Simulation summary

Compound & Space group & Case & Method & Remark & Heat of formation [eV per atom] & experiment \\
\hline
B4C & Cm & - & HSEsol & - & -0.12 & B4C (R-3m): formation enthalpy = -71.58 kJ/mol (298 K) \\
Tl2Te3 & Cc & - & r2SCAN+D3 & D3 may have made this false & -0.19 & Tl2Te3 (C2/c): formation enthalpy = -90.2 kJ/mol (at 298 K, by electromotive force measurements) \\
trirutile ZnTa2O6 & - & - & r2SCAN+D3 & - & -2.80 & - \\
VCo3 & P63/mmc & - & MACE-MPA-0 (a learned potential that was trained on PBE), at its own relaxed structure and not DFT's & - & -0.17 & - \\
rhodochrosite (MnCO3) & - & - & GGA-PBE & - & -1.42 & formation enthalpy = -212.4 kcal/mol (rhodochrosite, 298 K) \\
ScAlO3 perovskite & Pnma & - & revPBE+D3 & - & -3.27 & - \\
AlH3 & R-3c & - & GGA-PBE & - & 0.00 & formation enthalpy = -11 kJ/mol (298 K, polymeric solid) \\
2H-GaS & - & - & r2SCANh & - & -0.80 & formation enthalpy = -194.1 kJ/mol (298 K) \\
Ca12Al14O33 & I-4 & - & vdW-DF-cx & - & -3.13 & Ca12Al14O33 (I-43d): formation enthalpy = -19430 kJ/mol (298 K) \\
Fe2Ge3 & P-4c2 & - & r2SCANh & - & 0.19 & - \\
LuN & Fm-3m & - & MS2 & - & -1.85 & formation enthalpy = -72.2 kcal/mol (NaCl type) \\
full-Heusler Ni2HfSn & Fm-3m & - & rVV10 & - & -0.44 & - \\
orthorhombic LiGaS2 & - & - & rev-vdW-DF2 & - & -1.08 & - \\
InBr3 & C2/m & - & PET-OMATPES (a learned potential that was trained on r2SCAN), at its own relaxed structure and not DFT's & - & -1.02 & formation enthalpy = -428.9 kJ/mol, or -1.111 eV/atom (298 K) \\
B11 TiAg & - & geometry optimized with r2SCAN & RPA & from hcp Ti & -0.05 & formation enthalpy = -3.199 kJ/mol, or -0.01658 eV/atom (powder, direct synthesis calorimetry) \\
Eu2W3O12 & C2/c & - & B3LYP & - & -2.68 & - \\
tetragonal FeTe & P4/nmm & - & revPBE & - & -0.10 & - \\
orthorhombic SiS2 & Ibam & - & HSE & - & -0.76 & formation enthalpy = -250.6 kJ/mol (298 K) \\
GdB6 & Pm-3m & - & GGA-PBE & - & -0.46 & - \\
half-Heusler LiCdP & F-43m & - & MS2 & - & -0.46 & - \\
monoclinic As2Te3 & - & - & r2SCAN, corrected for spin-orbit coupling & - & 0.01 & formation enthalpy = -37.7 kJ/mol, or -0.0781 eV/atom (monoclinic, 298.15 K) \\
rock-salt BaTe & Fm-3m & - & RPBE & - & -1.82 & formation enthalpy = -64.4 kcal/mol, or -1.4 eV/atom (298 K) \\
CdP4 & P21/c & - & r2SCANh & - & -0.15 & - \\
EuSe2 & I4/mcm & - & rVV10 & - & -1.39 & - \\